Au2ZnGeS2Se2 (Fmm2) was studied in HSE06 (remark: doubtful), where its calculated band gap equals 0.23 eV.
Within LDA, Ga7AlTe2Se6 (P3m1) (at a pressure of 4 GPa) is found to have a calculated band gap of 0.46 eV.
Within vdW-DF-cx, BaCu2S2 (I4/mmm) (+1.5% uniaxial deformation along [110]) is found to have a calculated band gap of 0.40 eV. Measurements on unstrained BaCu2S2 (phase not stated) find a band gap of 2.3 eV.
cubic CsPbCl3 (Pm-3m) (+1% biaxial strain in the (001) plane, other dimensions held) was studied in r2SCAN, where its calculated band gap equals 2.52 eV.
Pb2YNbO6 (C2/m) was studied in PBEsol, where its calculated band gap equals 1.97 eV.
RbPaF6 (Cmme) was studied in LDA, where its calculated band gap equals 4.21 eV.
C5H5Br3GaN (P21/c) was studied in DD-RSH-CAM, where its calculated band gap equals 6.66 eV.
Within MS0, Cd4Zn4Se7Te (Pmm2) (+3% shear deformation between [001] and [100]) is found to have a calculated band gap of 0.98 eV.
Ag4Au4Al (Cm) ((001)-plane biaxial strain: +2%) was studied in PBEsol, where its calculated band gap equals 0.00 eV.
Within HSE06, Co2Ag2CuNi (C2/m) is found to have a calculated band gap of 0.00 eV.
Cu2ZnSiS4 (Pc) ((001)-plane biaxial strain: -1.5%) was studied in evGW0@PBEsol, where its calculated band gap equals 2.82 eV. In experiments on unstrained Cu2ZnSiS4 (wurtz-stannite, Pmn21), the band gap is 2.97 eV (300 K, indirect).
Mg3Sn3S2Te4 (P4mm) was studied in HSE06, where its calculated band gap equals 0.00 eV.
Within PBEsol+DMFT, BaCaRuInO6 (F-43m) (remark: not the ground state) is found to have a calculated band gap of 1.38 eV.
Within evGW0@r2SCAN, BaSrAg2Te2F2 (P4mm) is found to have a calculated band gap of 2.65 eV.
USn3 (P4/mmm) ((110)-plane biaxial strain: +3%) was studied in HSE06, where its calculated band gap equals 0.00 eV. In experiments on unstrained USn3 (Pm-3m), the band gap is 0 eV (a metal, no gap).
Within HSE06, ordered AlAs0.75Sb0.25 (I-42m) is found to have a calculated band gap of 1.76 eV.
Within HSE06, Sc3Ti2N4 (R-3m) (in the Sc3Zr2N4 lattice) is found to have a calculated band gap of 0.00 eV.
La2AlInO6 (R-3) was studied in HSE06, where its calculated band gap equals 5.93 eV.
NbAuIn (P63/mmc) was studied in HISS, where its calculated band gap equals 0.00 eV.
Ti6IrBi (Pm-3) (at 6 GPa) was studied in LDA, where its calculated band gap equals 0.00 eV.
Within HSEsol, Sc2InAlN4 (Cm) is found to have a calculated band gap of 2.40 eV.
Within r2SCAN, Sr6FeCoC8 (P-1) (in the Ba6FeCoC8 lattice) is found to have a calculated band gap of 0.00 eV.
Within LDA, AgCuIn2Se4 (I-42m) is found to have a calculated band gap of 0.00 eV. In experiments on AgCuIn2Se4 (alloy, I-42d), the band gap is 1.14 eV (film, optical absorption).
Ta3NiO8 (Cm) was studied in HSE06, where its calculated band gap equals 0.00 eV.
Within PBEsol, α-Cr ((001)-plane biaxial strain: -1%) is found to have a calculated band gap of 0.00 eV. As measured, unstrained Cr (bcc, Im-3m) has a band gap of 0 eV (a metal, no gap).
ZrMo2Se4Te2 (Cm) ((010)-plane biaxial strain: +1.5%) was studied in HSE06, where its calculated band gap equals 0.00 eV.
TiSn3O8 (Immm) ((001)-plane biaxial strain: +1%) was studied in PBEsol, where its calculated band gap equals 1.68 eV.
Within PBE0-1/3, BaLaNiSbO6 (Cm) (at 4 GPa) is found to have a calculated band gap of 5.94 eV.
BaSrCdLaTe4 (P2/m) was studied in LDA, where its calculated band gap equals 0.00 eV.
PdNiSi2 (P4mm) was studied in HSE06, where its calculated band gap equals 0.00 eV.
CrAl3 (I4/mmm) was studied in HISS (remark: not the ground state), where its calculated band gap equals 0.00 eV.
WCr10 (C2/m) was studied in r2SCAN, where its calculated band gap equals 0.00 eV.